## TiO$_{2}$ (titanium(IV) oxide) (space group Fd$\bar{3}$m, No. 227), P = 3 GPa
DFT-PBE results
computed smallest direct gap: 3.366 eV
expt.: TiO2 (anatase, I41/amd) at ambient pressure: smallest direct gap 3.5 eV

## Zn$_{2}$CdCaO$_{4}$ (space group Amm2, No. 38), +3% (010) biaxial strain
hybrid DFT (HSE06) results
computed smallest direct gap: 2.185 eV

## AgCdVO4 (space group Pnma)
DFT-PBEsol results
computed smallest direct gap: 1.832 eV

## Nb$_{2}$TaAsO$_{10}$ (space group Pm, No. 6)
hybrid DFT (HSE06) results
computed smallest direct gap: 2.248 eV

## rock-salt lithium hydride
DFT-PBE results
computed smallest direct gap: 3.161 eV

## ordered Hf$_{0.5}$Zr$_{0.5}$SSe (space group P$\bar{3}$m1, No. 164)
HSE06@PBE results
computed smallest direct gap: 1.739 eV

## HfO$_{2}$ (hafnium(IV) oxide) (space group P4$_{2}$/nmc, No. 137), -1% (110) biaxial strain
HSE06@PBE results
computed smallest direct gap: 6.531 eV
expt.: unstrained HfO2 (monoclinic, P21/c): smallest direct gap 5.61 eV (powder, 300 K, diffuse reflectance)

## NiAs-type magnesium telluride (space group P6$_{3}$/mmc, No. 194)
GW (G0W0 from PBE) results
computed smallest direct gap: 2.610 eV
expt.: MgTe (F-43m): band gap 3.6 eV

## Sc4AlN5 (space group Immm), +4.5% biaxial strain in the (001) plane
DFT (r2SCAN) results
computed smallest direct gap: 1.304 eV

## ScGa$_{2}$N$_{3}$ (space group P6$_{3}$mc, No. 186)
r2SCAN+rVV10 results
computed smallest direct gap: 2.434 eV

## Al$_{2}$GaN$_{3}$ (space group Immm, No. 71), -2% (001) biaxial strain
HSE06@PBE results
computed smallest direct gap: 3.884 eV
expt.: Al2GaN3 (alloy, P63mc): band gap 4.87 eV (film, optical transmittance and reflectance)

## Cs2AgSbBr6 double perovskite (space group Fm-3m), -2% biaxial strain in the (001) plane
HSE06@PBE results
computed smallest direct gap: 2.681 eV

## NbTaO$_{5}$ (space group Pm, No. 6), -1% (001) biaxial strain
DFT-PBEsol results
computed smallest direct gap: 2.722 eV

## NaAg3Li4S4 (space group P-43m), +1% biaxial strain in the (001) plane
DFT (LDA) results
computed smallest direct gap: 1.057 eV

## InTaO$_{4}$ (indium orthotantalate) (space group I4$_{1}$/amd, No. 141)
HSE06@PBE results
computed smallest direct gap: 4.483 eV

## SnHfPb$_{2}$O$_{6}$ (space group I4mm, No. 107)
mBJ results
computed smallest direct gap: 3.754 eV